Formula & Space group & Case & Method & Calculated energy gap [eV] & expt. \\
\hline
BiGaO$_{2}$S & P4mm, No. 99 & - & DFT (LDA) & 1.24 & - \\
β-SnTe & - & uniaxially strained by +1% along [110] & BLYP & 0.34 & unstrained SnTe (rock salt, Fm-3m): band gap = 0.18 eV \\
NbW$_{2}$Mo$_{9}$ & Immm, No. 71 & (010) plane strained biaxially by +0.75% & HISS & 0.00 & - \\
Fe$_{5}$NiGa$_{2}$ & I4/mmm, No. 139 & - & DFT-HSE06 & 0.00 & - \\